Simulation summary

Crystal; Symmetry; System; Method; Remark; Result; measured
MgZnSe2; P-4m2; +1.5% biaxial strain in the (001) plane; r²SCAN; -; volume 24.7 Å³/atom; -
In2Al4P5Sb; P3m1, no. 156; -; r²SCAN; -; "lattice constant a 4.053 Å; lattice constant c 19.90 Å; density 3.603 g/cm³; mean distance to the nearest neighbour 2.423 Å"; -
CoAlGe; P4/nmm, no. 129; (110) in-plane biaxial strain of +2%; r²SCAN; -; net moment 0.20 μB/atom; -
zinc-blende BeS; F-43m; -2% uniaxial strain along [110]; HSE06; -; calculated smallest direct gap 6.688 eV; -
HgCd2S2Te; P3m1, no. 156; -; r²SCAN; -; volume 28.6 Å³/atom; -
ScHf2Ir3; P4/mmm, no. 123; -; HSE06; -; "elastic constant C33 315.4 GPa; elastic constant C44 91.31 GPa; Poisson's ratio (Hill average) 0.295; longitudinal speed of sound in a polycrystal 4.499 km/s; transverse speed of sound in a polycrystal 2.427 km/s; elastic Debye temperature 313.1 K"; -
TaNO; I4_1md, no. 109; (001) in-plane biaxial strain of -0.75%; B3LYP; -; calculated band gap 2.60 eV; unstrained TaNO (P21/c): band gap = 2.4 eV (powder, diffuse reflectance)
Ga7N3Sb2As2; P1, no. 1; -; PBEsol; -; "density of states within about 0.4 eV of the Fermi level 0.115 states/eV per atom; energy of mixing from Ga7N3As4 and Ga7N3Sb4 in the R3 structure 17.07 meV/atom"; -
Sc2Ni5RhB4; Cmmm, no. 65; -; r²SCAN; -; mean distance from Ni to its 4 nearest neighbours 2.079 Å; -
Al5PAs4; I-4m2, no. 119; -; PET-OMAD-S (machine-learned potential); -; energy of formation -0.46 eV/atom; -
Tl2HgSiSe4; I-42m, no. 121; pressure: 1 GPa; r²SCAN; -; volume 26.8 Å³/atom; -
NaPt2S3; R-3m; on the lattice of NaPt2Se3; TASK; -; calculated smallest direct gap 1.512 eV; -
ZrHf2S3Se3; P3m1, no. 156; same cell size and shape as ZrPt2S3Se3; r2SCAN+D3(BJ); -; calculated smallest direct gap 1.044 eV; -
L10 FePt; -; pressure: 12 GPa; GW (G₀W₀@PBEsol); -; calculated band gap 0.00 eV; -
HgPb2Cl4; C2/m, no. 12; -; r²SCAN; -; "density 4.938 g/cm³; mean distance to the nearest neighbour 2.902 Å; lattice constant a 16.40 Å; lattice constant b 4.339 Å; lattice constant c 7.809 Å; β of the conventional cell 113.6 °"; -
TaAgAl; I4mm, no. 107; same cell size and shape as TaPtAl; HSE06; -; "density of states within about 0.2 eV of the Fermi level 0.351 states/eV per atom; mean Fermi velocity 5.575 10⁵ m/s"; -
B2CSe; I-42d; -; MACE-MPA-0 (machine-learned potential); -; "shear modulus (Hill average) 124.7 GPa; Young's modulus (Hill average) 310.2 GPa; elastic constant C11 309.5 GPa; elastic constant C12 132.2 GPa; elastic constant C13 148.2 GPa; elastic constant C33 343.6 GPa"; -
BaAgZn2; Fm-3m; -; HSE06; -; calculated band gap 0.00 eV; -
Ag2PbSnCl6; R3, no. 146; -; HSE06; -; hole mass (harmonic mean over directions) 2.022 m_e; -
BaMg2AgAl; I4mm, no. 107; -; HSE06; -; density of states within about 0.2 eV of the Fermi level 0.493 states/eV per atom; -
Mg2NiN2; C2/m, no. 12; (001) in-plane biaxial strain of +3%; vdW-DF-cx; doubtful: it relaxed to a cell whose proportions differ from the given one's by over 8%; "energy relative to the unstrained cell 15.62 meV/atom; mean in-plane stress, positive in tension 6.720 GPa"; -
BeCuAs; R-3m, no. 166; -; r²SCAN; -; energy of formation -0.04 eV/atom; -
InGa3TeSe2S; Cm, no. 8; -; r2SCAN+D3(BJ); -; volume 26.9 Å³/atom; -
Sc3HfGa2C2; P3m1, no. 156; -; r²SCAN; -; calculated band gap 0.00 eV; -
K2TlInCl8; I-4, no. 82; pressure: 1 GPa; HSE06; -; calculated band gap 3.98 eV; -
LaSrPdAg; Amm2, no. 38; -; PBEsol; -; "density of states within about 0.2 eV of the Fermi level 0.787 states/eV per atom; mean Fermi velocity 4.152 10⁵ m/s; shear modulus (Hill average) 18.37 GPa; Young's modulus (Hill average) 47.82 GPa; Drude plasma energy (mean over directions) 3.903 eV; resistivity times mean free path, ρλ (mean over directions) 14.70 10⁻¹⁶ Ω m²"; -
AuGeAs; C2, no. 5; -; r²SCAN; -; volume 21.7 Å³/atom; -
Ga2PN; P3m1, no. 156; -; HSE06; -; calculated band gap 0.00 eV; -
SrCuIn2Ge; I4mm, no. 107; -; HSE06; -; bulk modulus 55 GPa; -
Cd4Bi2O; I4/mmm, no. 139; -; HSEsol; -; density of states within about 0.2 eV of the Fermi level 0.206 states/eV per atom; -
KAuF6; R-3; on the lattice of RbAuF6; r2SCAN+D3(BJ)-ATM; -; static permittivity 6.2; -
TaWSi2C4; P3m1, no. 156; -; r²SCAN; -; lowest optical phonon at the zone centre (negative if imaginary) 78.34 cm⁻¹; -